DFT results

Task: estimate the PBE result for orthorhombic Ta₂GeTe (Imm2) (-3% (010) biaxial strain).
Answer: cell volume per atom 19.2 Å^3/atom

Task: estimate the LDA result for tetragonal plumbous oxide.
Answer: cell volume per atom 18.9 Å^3/atom
When it is measured, the volume is 19.63 Å³/atom (78 K, diffraction).